{"compound": "Pt-Hf-In compound Pt₂HfIn", "space_group": "Fm3̄m, #225", "method": "DFT (PBEsol)", "average volume per atom [Å^3/atom]": 17.5}
{"compound": "Rb2Sr2Ca5", "space_group": "P4/nmm", "method": "r²SCAN+rVV10", "remark": "the magnetic order is undecided", "maximum local moment m_max [μB]": 0.05, "magnetization [T]": 0.01, "absolute spin polarisation at the Fermi level [%]": 19, "energetic preference for ferromagnetism over the lowest-lying alternative ordering [meV per magnetic atom]": 7}
{"compound": "iron oxide Fe₁₃O₂₀", "space_group": "I4₁/a, #88", "method": "r²SCAN+U", "magnetic moment [Bohr magnetons per atom]": 0.42}
{"compound": "zinc tin telluride Zn₂₆SnTe₂₇", "space_group": "F4̄3m, #216", "method": "r²SCAN+rVV10", "formation energy from the elements [eV atom⁻¹]": -0.49}
{"compound": "barium niobium oxide BaNb₂O₄", "space_group": "Cmm2, #35", "method": "r²SCANh", "magnetic moment [Bohr magnetons per atom]": 0.00}
{"compound": "Ta₂FeCoGeSb", "space_group": "I2₁2₁2₁, #24", "method": "r²SCAN+rVV10", "modulus of elasticity in shear [GPa]": 108, "Young's modulus E [GPa]": 274}
{"compound": "Gd13Sc3O24", "space_group": "R-3", "system": "site: Gd1", "method": "an estimate of Ce³⁺'s light (PBEsol ΔSCF and a learned potential's force constants)", "predicted Stokes shift ΔS of the Ce³⁺ activator [eV]": 0.41, "estimated FWHM of each of the two Ce³⁺ emission bands at 300 K [meV]": 275}
{"compound": "Ti2NbC2", "space_group": "C2/c", "system": "(131) surface", "method": "r2SCAN meta-GGA", "surface energy per unit area [J m⁻²]": 2.05}
{"compound": "yttrium molybdenum oxide Y₂Mo₃O₁₂", "space_group": "C2/c, #15", "method": "HSE06 hybrid DFT", "formation energy from the elements [eV atom⁻¹]": -2.54}
{"compound": "RbSbTe₂", "space_group": "R3̄m, #166", "method": "r²SCAN+rVV10", "modulus of elasticity in shear [GPa]": 17, "Young's modulus E [GPa]": 44}
{"compound": "Na3Ga3SiSe8", "space_group": "P422", "method": "r²SCAN+rVV10", "modulus of elasticity in shear [GPa]": 15, "Young's modulus E [GPa]": 38}
{"compound": "barium strontium silicide Ba₂SrSi₄", "space_group": "P4₂/mnm, #136", "system": "(111) surface plane", "method": "r2SCAN meta-GGA", "remark": "on (111), N next to Ba, H to Ba and Si", "dissociative adsorption barrier of gas-phase NH₃ (r2SCAN) [eV]": 0.00, "kinetic barrier to dissociation of surface-bound NH₃ with the r2SCAN meta-GGA [eV]": 0.78, "transition-state (TS) energy for NH₃ splitting at the r2SCAN level [eV]": 0}